SrCaHf2O6 (P4/mmm) | SevenNet-0 (machine-learned potential) | energy of formation -3.34 eV/atom
Ca₂AuO₂Cl (R3̄m, rhombohedral), -1% biaxial strain in the (0001) plane | RS-DDH | calculated smallest direct gap 4.752 eV
Ta₂Te₈ICl (C2, monoclinic) | rev-vdW-DF2 | energy of formation -0.36 eV/atom
In₆AlSb₇ (R3m, rhombohedral) | SevenNet-0 (machine-learned potential) | energy of formation -0.12 eV/atom
CsCrTe₂ (R3m, rhombohedral), +1% biaxial strain in the (0001) plane | hybrid DFT (HSE06) | calculated band gap 0.96 eV
La₂Zn₁₇ (R3̄m, rhombohedral) | hybrid DFT (HSE06) | density of states within about 0.4 eV of the Fermi level 0.212 states/eV per atom
antiperovskite Sc3InN (Pm-3m) | PET-OMAD-S (machine-learned potential) | volume 17.2 Å³/atom; vs experimental value: volume 17.60 Å³/atom (diffraction)
CuPdN2 (I-42d) | DFT (r2SCAN) | calculated band gap 0.00 eV
K₂MgI₄ (Cmmm, orthorhombic) | DFT (PBEsol) | transverse speed of sound in a polycrystal 1.378 km/s | elastic Debye temperature 128.2 K
Ca₂Ge₄Se₃S₃ (P2/m, monoclinic), on the lattice of Ca2Sn4Se3S3 | DFT (PBEsol) | mean distance to the nearest neighbour 2.746 Å | mean distance from the Ge site to its 6 nearest neighbours 2.916 Å
stannite-type Cu₂ZnGeTe₄, +3.38% shear strain between [001] and [100] | SOGGA | energy relative to the unstrained cell 3.206 meV/atom | shear stress 1.122 GPa
Ta₃Nb₂Fe (Cmmm, orthorhombic), spins alternating (001) planes | hybrid DFT (HSE06) (remark: doubtful: it includes the strain energy of another functional's geometry) | energy relative to the ferromagnetic start 34.75 meV per Fe atom
Ba₂Pt₄GeSb₃ (P4̄m2, tetragonal), +0.8% biaxial strain in the (110) plane | DFT (r2SCAN) | energy relative to the unstrained cell 0.952 meV/atom | mean in-plane stress, positive in tension 0.923 GPa
InAl₃PAs₃ (Pmm2, orthorhombic), -2.4% uniaxial strain along [001], other dimensions held | MACE-MPA-0+D3(BJ) (machine-learned potential) | energy relative to the unstrained cell 4.497 meV/atom | uniaxial stress, positive in tension -2.602 GPa
Cs₃RbIr₂Cl₂Br₁₀ (Pmm2, orthorhombic), at 4 GPa | hybrid DFT (HSE06) (remark: doubtful: the run may have ended in a false, metastable or unconverged electronic or spin state) | largest spin moment on one atom 0.030 μB
La₄Pb₂O (I4/mmm, tetragonal), -3.6% uniaxial strain along [100], other dimensions held | DFT (r2SCAN) | density of states within about 0.2 eV of the Fermi level 1.109 states/eV per atom | energy relative to the unstrained cell 15.56 meV/atom | uniaxial stress, positive in tension -4.764 GPa
UZn₂Ge₂ (I4/mmm, tetragonal) | DFT (LDA) | density of states within about 0.2 eV of the Fermi level 1.293 states/eV per atom | spin polarisation near the Fermi level 68.83 % | largest spin moment on one atom 1.922 μB
LaCuF6 (R-3m) | LDA+U (remark: doubtful) | mean electron mass 1.08 m_e
ScInSi₂O₇ (Imma, orthorhombic) | DFT (PBEsol) | volume 9.4 Å³/atom
SrCa3Po4 (Pm-3m) | LAK | volume 37.9 Å³/atom
YTeF (P6₃/mmc, hexagonal), +3.6% uniaxial strain along [11-20] | hybrid DFT (HSE06) | lattice constant a 4.145 Å | lattice constant c 19.55 Å | density 5.246 g/cm³ | mean distance to the nearest neighbour 2.671 Å | shortest distance from Y to its first shell of neighbours 2.326 Å | longest distance from Y to its first shell of neighbours 3.029 Å
RbLi₂YCl₆ (R3̄, rhombohedral) | hybrid DFT (HSE06) (remark: doubtful: it includes the strain energy of another functional's geometry) | energy of formation -2.21 eV/atom
Ta3FeCo7Sn (R3m), at 3 GPa | PBEsol+DMFT | largest lasting moment of a d shell in the paramagnet 0.880 μB | largest instantaneous moment of a d shell 1.944 μB | mass enhancement of the quasiparticles 1.543
CaAgO₂ (P4/mmm, tetragonal) | DFT (PBEsol) | volume 12.7 Å³/atom